Calculated properties

HSE06 predicts that alpha-AgGaO2 (R-3m) (+2% uniaxial strain along [11-20], other dimensions held) has a mean NN distance of 2.019 angstrom, a shortest bond length from Ag to its first coordination sphere of 2.102 angstrom and a distance from silver to the furthest atom in its first coordination sphere of 2.102 angstrom.
HSE06 gives SrNb2Cu2 intermetallic (I4/mmm) (constrained to the SrNb2Ir2 lattice) a theoretical VBM–CBM gap of 0.00 eV.
HSE06 predicts that La3Al2 intermetallic (Immm) (constrained to the La3In2 lattice) has a theoretical VBM–CBM gap of 0.00 eV.
HSE06 predicts that the scandium gallium silicide Sc3Ga4Si2 (P-62m) has a formation enthalpy of -0.55 eV/atom.
HSE06 predicts that Sc2RuNi intermetallic (P4/mmm) (remark: doubtful) has a near-Fermi-level density of states (DOS, window half-width ≈ 0.2 eV) of 0.264 states/eV per atom and an average Fermi velocity of 5.203 10⁵ m/s.
PBEsol gives AuSn2 intermetallic (Fm-3m) a formation enthalpy of -0.15 eV/atom. In experiments on AuSn2 (Pbca), the formation enthalpy is -42.61 kJ/mol (solution calorimetry).
vdW-DF3-opt2 gives body-centered tetragonal indium a near-Fermi-level density of states (DOS, window half-width ≈ 0.2 eV) of 0.439 states/eV per atom and an average Fermi velocity of 15.01 10⁵ m/s.
HSE06 gives the magnesium platinum phosphide MgPtP (P-6m2) (remark: doubtful: it includes the strain energy of another functional's geometry) a formation enthalpy of -0.74 eV/atom.
HISS gives cadmium oxide (Fm-3m) (+2.4% biaxial strain parallel to (001), zero out-of-plane strain) an elastic strain energy of 14.67 meV per atom and a mean in-plane stress σ∥ (positive = tensile) of 7.116 GPa.
r2SCAN predicts that MgGaAlS2Te2 (P1) has an average high-frequency dielectric constant of 5.812 and a directionally averaged long-wavelength refractive index of 2.411.
PBEsol gives the titanium vanadium silicide TiV2Si6 (C222) a near-Fermi-level density of states (DOS, window half-width ≈ 0.2 eV) of 0.335 states/eV per atom, a modulus of rigidity (Hill average) of 148.0 GPa, an E_Hill of 346.7 GPa, a polycrystalline Poisson's ratio ν (Hill average) of 0.171, a vL (polycrystal) of 9.046 km s⁻¹ and a S-wave velocity of the polycrystalline material of 5.697 km s⁻¹.
r2SCAN gives ordered BaAs0.25P2.75 (P1) an average electron effective mass of 0.72 m₀.
PET-OMAD-S (machine-learned potential) gives ordered Sc0.875In0.125N (P4/mmm) a lowest optical-branch frequency at the BZ center (negative for an imaginary mode) of 87.30 cm⁻¹.
r2SCAN predicts that Al3 As1 Ga1 N3 (Cm) has a formation enthalpy of -0.79 eV/atom.
PET-OMAD-S (machine-learned potential) predicts that the potassium scandium telluride KScTe2 (P-3m1) has a modulus of rigidity (Hill average) of 19.49 GPa, an E_Hill of 48.32 GPa, an elastic constant C11 of 55.90 GPa, an elastic constant C12 of 17.14 GPa, an elastic constant C13 of 18.04 GPa and an elastic constant C33 of 60.43 GPa.
r2SCAN predicts that the lithium tin bromide LiSnBr3 (P21/m) (sheared by +1.12% between the [100] and [010] axes) has a mean NN distance of 2.670 angstrom, a shortest bond length from Br to its first coordination sphere of 2.531 angstrom and a distance from bromine to the furthest atom in its first coordination sphere of 3.099 angstrom.
AM05 predicts that LuIr (P63/mmc) (-2.4% uniaxial strain along [0001]) has a V/N of 21.2 Å³/atom. Experimentally, unstrained LuIr (Pm-3m) has a volume of 18.50 Å³/atom (diffraction).
r2SCAN gives Hf2CO (P4/nmm) a formation enthalpy of -1.76 eV/atom.
r2SCAN predicts that H4SnNI3 (R3) (on the lattice of H4SnNBr3) (remark: without LO-TO splitting) has a top zone-centre optical mode of 3390 cm⁻¹.
optB86b-vdW gives TiIrRhSn intermetallic (I-4m2) a near-Fermi-level density of states (DOS, window half-width ≈ 0.4 eV) of 0.567 states/eV per atom.
r2SCAN gives LiZnPO4 (I-4) a hole effective mass (harmonic mean over directions) of 2.764 m₀.
PBEsol gives Hf3RuIn2 intermetallic (P4/mmm) an electrical resistivity at 300 K of 73.0 μΩ cm.
r2SCAN gives VCo2Zn (P4/mmm) a lattice parameter along the a axis of 2.888 angstrom, a cell length c of 5.499 angstrom, a calculated density of 8.480 g/cc, a mean NN distance of 2.441 angstrom, a shortest bond length from Zn to its first coordination sphere of 2.505 angstrom and a distance from zinc to the furthest atom in its first coordination sphere of 2.888 angstrom.
PBEsol predicts that the potassium lutetium telluride KLuTe2 (R-3m) has a V/N of 33.3 Å³/atom.
r2SCAN predicts that the scandium tungsten boride ScW2B4 (Immm) has a formation enthalpy of -0.67 eV/atom.
PBEsol gives NbPO5 (P4/nmm) (+1.6% biaxial strain in the (100) plane, other dimensions held) (remark: without LO-TO splitting) a top zone-centre optical mode of 1128 cm⁻¹.
r2SCAN gives HgBiOTe (C2) a formation enthalpy of -0.59 eV/atom.
r2SCAN gives the cesium sodium lithium fluoride Cs2Na3LiF6 (C2) a theoretical VBM–CBM gap of 6.92 eV.
r2SCAN gives Al2 As4 In5 P3 (R3m) (sheared by +4.5% between the [1-100] and [0001] axes) a theoretical Eg^dir of 0.724 eV.
PET-OMAD-S+D3(BJ) (machine-learned potential) gives Cl3F (Cmc21) a lowest optical-branch frequency at the BZ center (negative for an imaginary mode) of 39.68 cm⁻¹.
PET-MAD-S 1.6 (machine-learned potential) predicts that Al1 B1 Ga4 Sb6 (P3m1) has an elastic constant C44 of 30.66 GPa, a polycrystalline Poisson's ratio ν (Hill average) of 0.242, an estimated Vickers hardness (empirical correlation) of 5.100 GPa, a vL (polycrystal) of 4.308 km s⁻¹, a S-wave velocity of the polycrystalline material of 2.514 km s⁻¹ and a ΘD (elastic) of 276.3 K.
r2SCAN predicts that ordered Ge0.5Sn0.5Se (P4/mmm) (remark: without LO-TO splitting) has a top zone-centre optical mode of 108 cm⁻¹.